{"formula": "Y3Sc2AlN6", "sg": "P3m1, no. 156", "case": "uniaxially strained by +2.4% along [11-20]", "xc": "PBE", "volume [Å³ per atom]": 12.8}
{"formula": "HfCrN", "sg": "Cmmm, no. 65", "xc": "PET-OMat-S (machine-learned potential)", "volume [Å³ per atom]": 12.5}
{"formula": "cubic PbHfO3", "sg": "Pm-3m, no. 221", "case": "at 16 GPa", "xc": "SevenNet-l3i5 (machine-learned potential)", "volume [Å³ per atom]": 13.2, "experiment": "PbHfO3 (Pbam) at ambient pressure: volume = 13.97 Å³/atom (diffraction)"}
{"formula": "Ba3Zr2O7", "sg": "I4/mmm, no. 139", "xc": "r2SCAN+rVV10", "volume [Å³ per atom]": 15.9}
{"formula": "YFe3", "sg": "R-3m, no. 166", "case": "uniaxially strained by +0.75% along [0001]", "xc": "PBEsol", "volume [Å³ per atom]": 14.3}
{"formula": "La2ZnTi3O10", "sg": "I-4m2, no. 119", "case": "+1.6% (110) biaxial strain", "xc": "PET-OMAD-S (machine-learned potential)", "volume [Å³ per atom]": 12.4}
{"formula": "epsilon-CoSi", "case": "+0.5% (111) biaxial strain", "xc": "GFN1-xTB (tight binding)", "volume [Å³ per atom]": 11.5}
{"formula": "ordered Mg0.5Zn0.5O", "sg": "Pmn2_1, no. 31", "xc": "PET-OMAD-S (machine-learned potential)", "volume [Å³ per atom]": 11.9}
{"formula": "Pb3C2Ge", "sg": "P3m1, no. 156", "xc": "PET-OMat-S (machine-learned potential)", "volume [Å³ per atom]": 23.5}
{"formula": "w-BN", "sg": "P6_3mc, no. 186", "case": "+0.8% (11-20) biaxial strain", "xc": "PBEsol", "volume [Å³ per atom]": 6.0, "experiment": "unstrained BN (F-43m): volume = 5.91 Å³/atom (diffraction)"}
{"formula": "Sn2GeSiO8", "sg": "Cmm2, no. 35", "case": "uniaxially strained by -3% along [001]", "xc": "SevenNet-0 (machine-learned potential)", "volume [Å³ per atom]": 10.6}
{"formula": "TiTaCo6", "sg": "P4/mmm, no. 123", "case": "uniaxially strained by +1.2% along [100]", "xc": "SevenNet-l3i5 (machine-learned potential)", "volume [Å³ per atom]": 11.9}
{"formula": "Pd3Pt2NiSi3", "sg": "Pm, no. 6", "xc": "r²SCAN", "volume [Å³ per atom]": 13.8}
{"formula": "ordered Ga0.5Al0.5Sb", "sg": "P-4m2, no. 115", "xc": "PBEsol", "volume [Å³ per atom]": 28.9}
{"formula": "PbCdTe2", "sg": "Fd-3m, no. 227", "xc": "PET-MAD-S 1.6 (machine-learned potential)", "volume [Å³ per atom]": 31.4}
{"formula": "CaAgGe", "sg": "P-62m", "case": "+0.5% biaxial strain in the (0001) plane", "xc": "rSCAN", "volume [Å³ per atom]": 21.5}
{"formula": "K2NiF4-type K2CoF4", "sg": "I4/mmm, no. 139", "xc": "PBEsol", "volume [Å³ per atom]": 15.0}
{"formula": "WC-type NbN", "case": "-1.2% (10-10) biaxial strain", "xc": "revTPSS", "volume [Å³ per atom]": 10.7, "experiment": "unstrained NbN (P-6m2): volume = 10.44 Å³/atom (diffraction)"}
{"formula": "Y2GaPb2As", "sg": "Amm2, no. 38", "xc": "PET-MAD-S 1.6 (machine-learned potential)", "volume [Å³ per atom]": 25.5}
{"formula": "SnSb", "sg": "P4/mmm, no. 123", "xc": "r²SCAN", "volume [Å³ per atom]": 28.9, "experiment": "SnSb (Fm-3m): volume = 28.79 Å³/atom (diffraction)"}
{"formula": "Ga3BAs4", "sg": "P-43m, no. 215", "xc": "MACE-MPA-0 (machine-learned potential)", "volume [Å³ per atom]": 21.1}
{"formula": "alpha-cristobalite SiO2", "sg": "P41212", "xc": "r²SCAN", "volume [Å³ per atom]": 14.4, "experiment": "volume = 14.11 Å³/atom (10 K, diffraction)"}
{"formula": "La2ScNb", "sg": "Pmm2, no. 25", "xc": "LDA", "remark": "doubtful", "volume [Å³ per atom]": 24.4}
{"formula": "ScInGa2S6", "sg": "P-3m1, no. 164", "xc": "PBE", "volume [Å³ per atom]": 21.5}
{"formula": "Ac3Ge", "sg": "P6_3/mmc, no. 194", "xc": "PBEsol", "volume [Å³ per atom]": 33.2}
{"formula": "WIn2B2", "sg": "Imm2, no. 44", "xc": "MACE-MPA-0 (machine-learned potential)", "volume [Å³ per atom]": 15.2}
{"formula": "TiMoC2", "sg": "R-3m, no. 166", "case": "uniaxially strained by +1.2% along [0001]", "xc": "PBE", "volume [Å³ per atom]": 10.3}
{"formula": "InGa3Te4", "sg": "P3m1", "xc": "PBE+D3(BJ)", "volume [Å³ per atom]": 31.2}
{"formula": "Fe2Co3Ni3", "sg": "P-4m2, no. 115", "xc": "PBEsol", "volume [Å³ per atom]": 10.6}
{"formula": "SnSi5C6", "sg": "P3m1, no. 156", "case": "+1.5% (10-10) biaxial strain", "xc": "GFN1-xTB (tight binding)", "volume [Å³ per atom]": 11.9}
{"formula": "TaW2MoP4", "sg": "Amm2, no. 38", "xc": "PET-OMat-S (machine-learned potential)", "volume [Å³ per atom]": 14.9}
{"formula": "GeCSi6", "sg": "Pm, no. 6", "case": "-1.5% (001) biaxial strain", "xc": "SevenNet-l3i5 (machine-learned potential)", "volume [Å³ per atom]": 17.8}